Ti2Sr2BaO7 (space group I4/mmm) was studied in hybrid DFT (HSE06), where its volume equals 13.2 Å³/atom. Y7ZnS5 (space group Cmcm) was studied in DFT (r2SCAN), where its volume equals 22.7 Å³/atom. HgCeNa2F8 (space group P4/nmm) was studied in DFT (r2SCAN), where its volume equals 13.7 Å³/atom. Within DFT (r2SCAN), Co18Ni14IrCu11 (space group R3m) is found to have a volume of 10.9 Å³/atom. Ga3Ni4Ti (space group R-3m) was studied in DFT (r2SCAN), where its volume equals 12.2 Å³/atom. Within DFT (r2SCAN), Pt3BaO4 (space group Pm-3n) is found to have a volume of 13.4 Å³/atom. Within DFT (r2SCAN), yttrium metaborate (YB3O6) (space group P21) is found to have a volume of 8.4 Å³/atom. Ba8Zr3Ta4O24 (space group Cmmm) was studied in DFT (r2SCAN), where its volume equals 14.8 Å³/atom. WPdO4 (space group P-1) was studied in r2SCAN+U, where its volume equals 12.6 Å³/atom. PbK2I4 (space group Cmmm) was studied in HSEsol, where its volume equals 48.1 Å³/atom. Within DFT (r2SCAN), SnPt2Ba (space group P63/mmc) is found to have a volume of 25.9 Å³/atom. Ga3PbLi5F18 (space group P321) was studied in r2SCAN+rVV10, where its volume equals 10.9 Å³/atom. Within r2SCAN+rVV10, RhPrTe (space group F-43m) is found to have a volume of 24.6 Å³/atom. Within DFT-PBEsol, HfTm2Sb6 (space group P-62m) is found to have a volume of 25.2 Å³/atom. Within DFT (r2SCAN), Pt9Sc5Si7 (space group P-6) is found to have a volume of 15.9 Å³/atom. W8Ti2Se13S16 (space group P-1) was studied in r2SCAN+rVV10, where its volume equals 21.9 Å³/atom. AcPd3 (space group Pm-3m) was studied in DFT (r2SCAN), where its volume equals 19.7 Å³/atom. Within r2SCAN+D4, TiLi2N2 (space group P-3m1) is found to have a volume of 8.6 Å³/atom. Within r2SCAN+rVV10, Sc6PtNaI12 (space group R-3) is found to have a volume of 33.2 Å³/atom. Experiment gives Ca3SiO5 (Cm) a volume of 13.36 Å³/atom (diffraction). Within DFT (r2SCAN), C3S (Ca3SiO5) (space group P4/ncc) is found to have a volume of 13.2 Å³/atom. Er6Ge2SiS14 (space group P3) was studied in DFT (r2SCAN), where its volume equals 20.8 Å³/atom. MnAs2O4 (space group P21/c) was studied in r2SCAN+U, where its volume equals 15.6 Å³/atom. Al2MnB (space group Cmcm) was studied in DFT (r2SCAN), where its volume equals 11.7 Å³/atom. Bi8W4Te2O29 (space group P1) was studied in r2SCAN+U, where its volume equals 13.8 Å³/atom. Within r2SCAN+rVV10, Cs2GaTaSe4S (space group C2) is found to have a volume of 31.2 Å³/atom. Within DFT (r2SCAN), ZrTe2O8 (space group P2/c) is found to have a volume of 12.9 Å³/atom. Within r2SCAN0, SrSc7In7TiF48 (space group P1) is found to have a volume of 15.8 Å³/atom. Within r2SCAN+rVV10, BaSr2GeO6 (space group Cmc21) is found to have a volume of 15.7 Å³/atom. Within DFT (r2SCAN), Ti3MgC2N2 (space group P63/mmc) (nonmagnetic calculation) is found to have a volume of 10.0 Å³/atom. Within DFT (r2SCAN), Ni3Ir2Cu2Pb (space group P4/nmm) is found to have a volume of 14.6 Å³/atom. In the lab, Hf3N4 (I-43d) shows a volume of 10.75 Å³/atom (diffraction). Within DFT (r2SCAN), trihafnium tetranitride (Hf3N4) (space group Pbam) is found to have a volume of 11.8 Å³/atom. Within r2SCAN+rVV10, Ni2Th5Sb4Te4 (space group I-4) is found to have a volume of 28.4 Å³/atom.